First-principles data

| compound | symmetry | case | method | remark | result | experiment |
|---|---|---|---|---|---|---|
| HgY | No. 221 | (001) biaxial strain, ε∥ = +2%, ε⊥ = 0 | vdW-DF-cx | - | DOS within ~0.2 eV of EF 1.145 states/eV per atom; Fermi velocity averaged over the Fermi surface 3.151 10⁵ m/s; strain energy 10.11 meV/atom; average of the two in-plane principal stresses (tension taken as positive) 3.188 GPa | - |
| AlScO₃ | No. 161 | -1% [11̄00] uniaxial strain | r2SCAN meta-GGA | - | average transverse strain 0.313 % | - |
| Al₂InYN₄ | No. 47 | - | DFT (PBEsol) | - | calculated bandgap energy 0.9 eV | - |
| Cr₂FeSe₄ | No. 12 | - | DFT-LDA | - | DOS within ~0.2 eV of EF 0.850 states/eV per atom | - |
| Sc6Co7Tl16 | I4/mmm | - | DFT (PBE) | - | a 9.538 angstrom; unit-cell parameter c 13.36 angstrom | - |
| Zn₂SSe | No. 156 | ordered, space group P3m1, 25% unlike pairs | PET-OMat-S (machine-learned potential) | - | total energy with respect to the P63mc-ordered phase -0.241 meV/atom | - |
| HfAl₂SrO₆ | No. 44 | -4.5% [100] uniaxial strain | SevenNet-0+D3(BJ) (machine-learned potential) | - | cell volume per atom 10 Å^3/atom | - |
| FeRuTe₄ | No. 10 | - | MACE-MPA-0 (machine-learned potential) | without LO-TO splitting | highest-frequency Γ mode without LO–TO splitting 241 1/cm | - |
| palladosilicide (Pd₂Si) | - | - | r2SCAN meta-GGA | doubtful: it includes the strain energy of another functional's geometry | formation energy from the elements -0.7 eV per atom | formation enthalpy = -240 kJ/mol (298 K) |
| HfS3 | P21/m | +1.5% biaxial strain in the (001) plane | DFT-LDA | - | cell volume per atom 20 Å^3/atom | - |
| Fe₃Cr | No. 123 | - | PET-OMat-S (machine-learned potential) | - | cell volume per atom 11 Å^3/atom | - |
| Al₂NiTa₃B | No. 227 | - | DFT (PBE) | - | a 11.74 angstrom | - |
| SnPb₃O | No. 221 | - | SevenNet-l3i5 (machine-learned potential) | without LO-TO splitting | highest-frequency Γ mode without LO–TO splitting 51 1/cm | - |
| Pb₂SSe | No. 123 | - | revPBE | - | calculated bandgap energy 0.2 eV | PbS0.5Se0.5 (alloy, Fm-3m): band gap = 0.33 eV (300 K) |
| Ta₂I | No. 12 | - | DFT (PBEsol) | - | calculated bandgap energy 0.0 eV | - |
| TaZrYLu | No. 25 | at 8 GPa | r2SCAN meta-GGA | - | longest Zr–neighbour distance in the first coordination sphere 3.426 angstrom; ΔV/V0 -8.665 % | - |